DFT results

At the PBEsol level, Ni in Im-3m shows a V/N of 10 Å^3/atom. Experimentally, Ni (Fm-3m) has a volume of 10.94 Å³/atom (293 K, diffraction).

At the PBEsol level, β-tin Si in I41/amd (+2.4% uniaxial strain along [110]) shows an average strain perpendicular to the loading direction of -0.707 %.

At the EAM (force field) level, Al1 Zr2 in I4/mcm (under biaxial strain of +1% in the (001) plane) (remark: doubtful: it relaxed to a cell whose proportions differ from the given one's by over 8%) shows a V/N of 22 Å^3/atom.

At the RPBE+D3 level, gallium(III) antimonide-I (under biaxial strain of +3% in the (001) plane) (remark: without LO-TO splitting) shows an ω_max(Γ) of 208 1/cm. As measured, unstrained GaSb (zinc blende, F-43m) has a highest zone-centre phonon of 225.6 cm⁻¹ (Raman scattering).

According to LDA, yellow indium triiodide (under biaxial strain of +1.5% in the (001) plane) has an energy relative to the unstrained structure of 0.965 meV atom⁻¹ and an average in-plane stress (σ_xx + σ_yy)/2 (tensile > 0) of 0.261 GPa.

According to rigid-ion Morse (force field), rutile-type silicon(IV) oxide has a K_0 of 297 GPa. When SiO2 (P42/mnm) is measured, the bulk modulus is 298 GPa (stishovite, isothermal, Birch-Murnaghan fit with K' = 0.7, static compression X-ray diffraction).

At the PBEsol level, Al1 Ca2 Nb1 O6 in P4/mmm shows a calculated minimum direct energy gap of 1.742 eV.

According to MACE-MPA-0 (machine-learned potential), Cd3 O6 Sn1 Zn2 in P3m1 has a formation energy per atom of -1.2 eV/atom.

According to PBE, Hf1 Mo1 N2 in P-6m2 has a Debye temperature from elastic wave velocities of 590.9 K.

At the PBEsol level, HgZnSeTe in P2 shows a V/N of 25 Å^3/atom.

At the r2SCAN level, γ-tungstia shows a V/N of 14 Å^3/atom. In experiments on it, the volume is 13.22 Å³/atom (diffraction).

At the PBEsol level, Ag3 Hf1 in P63/mmc shows a formation energy per atom of 0.1 eV/atom.